DFT results

FeGa2Te4 [P-42m, No. 111] | MACE-MPA-0 (machine-learned potential) | formation energy -0.21 eV/atom
ScAl3O6 [R3, No. 146] | SevenNet-l3i5 (machine-learned potential) | formation energy -3.10 eV/atom
Zr2S3Te [P3m1] | PET-MAD-S 1.6 (machine-learned potential) (remark: doubtful: it includes the strain energy of another functional's geometry) | formation energy -1.46 eV/atom
cubic perovskite CsCaF3 [Pm-3m] | SCAN | formation energy -3.77 eV/atom
InAuSb2 [P3m1] | DFT (r2SCAN) (remark: doubtful: it includes the strain energy of another functional's geometry) | formation energy 0.02 eV/atom
KBiSn2O6 [Amm2, No. 38] | DFT-PBE (remark: doubtful: it includes the strain energy of another functional's geometry) | formation energy -1.35 eV/atom
ZrNbCN [P4/mmm, No. 123] | rev-vdW-DF2 (remark: doubtful: it includes the strain energy of another functional's geometry) | formation energy -1.25 eV/atom
AlPO4 [I-4, No. 82] | SCAN (remark: doubtful: it includes the strain energy of another functional's geometry) | formation energy -2.96 eV/atom; vs observed: AlPO4 (phase not stated): formation enthalpy = -1733.8 kJ/mol (single crystal, 298 K)
Ru2PtCuAl2 [P4/mmm, No. 123] | SevenNet-0 (machine-learned potential) | formation energy -0.46 eV/atom
orthorhombic OsB2 | DFT (r2SCAN) | formation energy -0.23 eV/atom
LiCuO [I4/mmm, No. 139] | DFT-PBEsol | formation energy -1.21 eV/atom; vs observed: formation enthalpy = -391.9 kJ/mol (powder, 298 K, oxide melt drop solution calorimetry)
NbWS4 [P-6m2, No. 187] | DFT (LDA) | formation energy -1.14 eV/atom
FePd [Pm-3m, No. 221] | DFT-PBE (remark: not the ground state) | formation energy 0.07 eV/atom
Mg2SbSe2 [P63/mmc] | r²SCAN+D4 | formation energy -0.55 eV/atom
InSe [Pnnm, No. 58] | AM05 (remark: doubtful: it relaxed to a cell whose proportions differ from the given one's by over 8%) | formation energy -0.51 eV/atom; vs observed: InSe (phase not stated): formation enthalpy = -28 kcal/mol, or -0.607 eV/atom (298 K)
HfSiO4 [F-43m, No. 216] | DFT-PBE | formation energy -3.07 eV/atom; vs observed: HfSiO4 (I41/amd): formation enthalpy = -2050 kJ/mol (powder, 298 K, drop solution calorimetry)
Ti3Bi [P63/mmc, No. 194] | DFT (r2SCAN) | formation energy -0.13 eV/atom
W2MoS5Se, isolated sheet | DFT-PBEsol (remark: doubtful: it includes the strain energy of another functional's geometry) | formation energy -0.87 eV/atom
PbWSe4 [P2/m, No. 10] | rSCAN (remark: doubtful: it includes the strain energy of another functional's geometry) | formation energy -0.29 eV/atom
MnFePtCo5 [Pmmm, No. 47] | DFT-PBE | formation energy -0.01 eV/atom
Li3Co2VO6 [C2/m, No. 12] | DFT-PBEsol | formation energy -1.83 eV/atom
OsIrTe4 [P2/m, No. 10] | DFT-PBE (remark: doubtful: it includes the strain energy of another functional's geometry) | formation energy 0.11 eV/atom
MoAg [Cmmm, No. 65] | DFT-PBE (remark: doubtful: it includes the strain energy of another functional's geometry) | formation energy 0.51 eV/atom
AgIn3 [Immm, No. 71] | DFT (LDA) (remark: doubtful: it includes the strain energy of another functional's geometry) | formation energy 0.04 eV/atom
CrZrCN [Cm, No. 8] | MACE-MPA-0 (machine-learned potential) | formation energy -0.68 eV/atom
CoCu2 [Fm-3m] | optB88-vdW (remark: doubtful: it includes the strain energy of another functional's geometry) | formation energy 0.76 eV/atom
GaAlNAs [R3m, No. 160] | MACE-MPA-0 (machine-learned potential) | formation energy -0.34 eV/atom
Sc2TiAlO6 [P4/mmm, No. 123] | MACE-MPA-0 (machine-learned potential) | formation energy -2.94 eV/atom
V2Ag5O6 [P-31m, No. 162] | PBE+U | formation energy -1.25 eV/atom
Ti2CdSi [Imma, No. 74] | PET-OMAD-S (machine-learned potential) | formation energy -0.32 eV/atom
Au2Cu2InAl [P-6m2, No. 187] | DFT-PBE | formation energy -0.08 eV/atom
CoPO4 [P3121] | DFT-PBE | formation energy -1.59 eV/atom